First-principles data

At the r2SCAN+rVV10 level, the Sc2S3 (10-10) surface (space group R-3c) (3.7 Å film) shows an electron affinity of 3.94 eV.
According to HSE06, the AuCaSb (10-10) surface (space group P63mc) (8.1 Å film) has an ionization energy of 4.48 eV.
According to HSE06, Ga on the C site (GaC) (site 1 of 2) in Y2C3N6 (space group C2/m) (1 in 9) has a substitution energy of 3.87 eV.
At the HSE06+BSE level, Ruddlesden-Popper SnBa2O4 shows a refractive index at 589 nm with excitons of 2.111.
At the HSE06 level, Al2ZnW (space group I-4m2) shows a density of states within about 0.4 eV of the Fermi level of 0.121 states/eV per atom.
At the revPBE0 level, In on the Pb site (InPb) in PbCdRb2 (space group Cmcm) (1 in 8) (remark: doubtful: the result may have an error that comes from the set-up or the analysis) shows a largest spin moment on one atom of 0.168 μB.
At the HSE06 level, the Sc3AsTe3 (010) surface (space group P21/m) (7.9 Å film) shows a calculated smallest direct gap of 1.162 eV.
According to HSE06, TiZrO4 (space group P21) has a calculated smallest direct gap of 4.330 eV. As measured, TiZrO4 (alloy, Pbcn) has a band gap of 3.65 eV (diffuse reflectance at room temperature).
According to PBEsol, the YSiO (11-20) surface (space group R-3m) (7.5 Å film) has an ionization energy of 3.65 eV.
According to PBEsol, MgMn2Rh3 (space group P4/mmm) has a density of states within about 0.2 eV of the Fermi level of 0.812 states/eV per atom, a spin polarisation near the Fermi level of 71.92 %, a shear modulus (Hill average) of 74.43 GPa, a Young's modulus (Hill average) of 195.2 GPa, an elastic constant C11 of 249.8 GPa and an elastic constant C12 of 141.4 GPa.
According to HSE12, the NiRh5 (110) surface (space group P4/mmm) (7.5 Å film) (remark: doubtful: it includes the strain energy of another functional's geometry) has a surface energy of 2.83 J/m2.
According to r2SCAN, Ga3ZnPd2Ir4Fe2Ti4 (space group Fmm2) has a volume of 13.9 Å³/atom.